## GaSrLiP2 [I-4m2]
GW (G0W0@PBE) results
calculated minimum direct band gap: 1.414 eV

## Sc2Ge2Te5 [P-3m1]
GW (G0W0@PBE) results
calculated minimum direct band gap: 1.002 eV

## lithium arsenate [Pmn2$_{1}$], -1.2% uniaxial strain along [001]
optB88-vdW results
calculated minimum direct band gap: 4.396 eV

## GaNbO$_{6}$Sr$_{2}$ [P4/mmm], +2.4% shear strain between [100] and [001]
DFT-PBE results
calculated minimum direct band gap: 1.412 eV
experiment: unstrained GaNbO6Sr2 (I4/m): band gap = 3.8 eV (powder, diffuse reflectance)

## Cd$_{2}$O$_{8}$SSe [Amm2], on the lattice of Cu2SeSO8
DFT (LDA) results
calculated minimum direct band gap: 2.916 eV

## wurtzite cadmium sulfide, at 3 GPa
PBE0 results
calculated minimum direct band gap: 2.813 eV
experiment: CdS (P63mc) at ambient pressure: band gap = 2.4 eV (295 K)

## zinc telluride, +2.25% biaxial strain in the (001) plane
PBE+SOC results
calculated minimum direct band gap: 0.886 eV
experiment: unstrained ZnTe (F-43m): band gap = 2.3 eV (bulk)

## CdO$_{2}$Zn [Pmn2$_{1}$]
DFT-PBE results
remark: doubtful: the gap is so narrow that the bands may be crossed or inverted
calculated minimum direct band gap: 0.118 eV

## S$_{5}$Sn$_{4}$Zn [I4/mmm]
rev-vdW-DF2 results
remark: doubtful: the gap is so narrow that the bands may be crossed or inverted
calculated minimum direct band gap: 0.769 eV

## O$_{4}$SiSn [Pmn2$_{1}$], +2.4% biaxial strain in the (001) plane
DFT-PBE results
calculated minimum direct band gap: 1.420 eV

## calcium chloride, atomically thin sheet
DFT-PBE results
calculated minimum direct band gap: 6.112 eV

## lead hafnate [P4mm], +1.6% uniaxial strain along [001]
DFT-PBE results
calculated minimum direct band gap: 2.801 eV
experiment: unstrained PbHfO3 (perovskite, Pbam): band gap = 3.4 eV (optical measurement)

## Al$_{3}$BN$_{4}$ [Pmm2]
GW (G0W0@PBEsol) results
calculated minimum direct band gap: 4.343 eV

## Al2SiO5 [C2/c]
DFT-PBE results
calculated minimum direct band gap: 5.545 eV
experiment: Al2SiO5 (Pnma): band gap = 9.1 eV (single crystal, XPS valence edge plus core-level electron energy loss onset)

## sellaite (magnesium fluoride)
PBE0 results
calculated minimum direct band gap: 9.906 eV
experiment: band gap = 12.2 eV

## titanium orthosilicate [Cmmm]
GW (G0W0@LDA) results
calculated minimum direct band gap: 2.929 eV

## 4H-zinc selenide [P6$_{3}$mc], +3.6% biaxial strain in the (0001) plane, other dimensions held
WC results
calculated minimum direct band gap: 0.879 eV
experiment: unstrained ZnSe (sphalerite, F-43m): band gap = 2.58 eV (at Γ)

## B1 strontium telluride
DFT (LDA) results
calculated minimum direct band gap: 2.295 eV
experiment: smallest direct gap = 3.6 eV (optical spectroscopy)

## MgO$_{2}$Zn [P3m1]
DFT-PBEsol results
calculated minimum direct band gap: 1.556 eV
experiment: MgO2Zn (alloy, P63mc): band gap = 4.5 eV (film)

## Pb3ZrSn2O9 [P-3m1]
PBEsol0 results
calculated minimum direct band gap: 4.675 eV

## zinc oxide, -2% uniaxial strain along [1-100]
HSE06@PBE results
calculated minimum direct band gap: 2.646 eV
experiment: unstrained ZnO (P63mc): band gap = 3.4 eV (298 K)

## Ge3N4 [P31c], +3.6% uniaxial strain along [0001]
DFT (LDA) results
calculated minimum direct band gap: 2.362 eV

## titanium dioxide [P3$_{2}$21], +2.4% biaxial strain in the (0001) plane
HSE03 results
calculated minimum direct band gap: 4.611 eV
experiment: unstrained TiO2 (anatase, I41/amd): smallest direct gap = 3.5 eV

## GeSi$_{3}$ [P$\bar{4}$m2], -1.5% biaxial strain in the (001) plane
DFT-HSE06 results
calculated minimum direct band gap: 1.351 eV

## BaGeHfO$_{6}$Sr [F$\bar{4}$3m]
HSEsol results
calculated minimum direct band gap: 6.070 eV

## 2H-molybdenum ditelluride [P6$_{3}$/mmc], +4.5% biaxial strain in the (0001) plane, other dimensions held
GLLB-SC results
calculated minimum direct band gap: 0.910 eV
experiment: unstrained MoTe2 (P63/mmc): smallest direct gap = 1.03 eV (room-temperature photoluminescence)

## Cu2SnWO6 [R-3]
DFT-PBEsol results
calculated minimum direct band gap: 0.728 eV

## Cd4SeS3 [Pm-3m]
DFT-r2SCAN results
calculated minimum direct band gap: 1.282 eV

## AlAs$_{2}$Ga [Cm]
HSE06@PBE results
calculated minimum direct band gap: 1.662 eV

## CuAu-ordered GaInP$_{2}$, at 1.5 GPa
DFT-r2SCAN results
calculated minimum direct band gap: 1.468 eV
experiment: Ga0.5In0.5P (alloy, F-43m) at ambient pressure: band gap = 1.98 eV

## SSeSn, atomically thin sheet, +1.5% biaxial strain in its plane
HSE06@PBE results
calculated minimum direct band gap: 1.791 eV

## germanium dioxide [Cc], -0.75% biaxial strain in the (001) plane
HSE06@PBE results
calculated minimum direct band gap: 5.222 eV
experiment: unstrained GeO2 (rutile, P42/mnm): band gap = 4.6 eV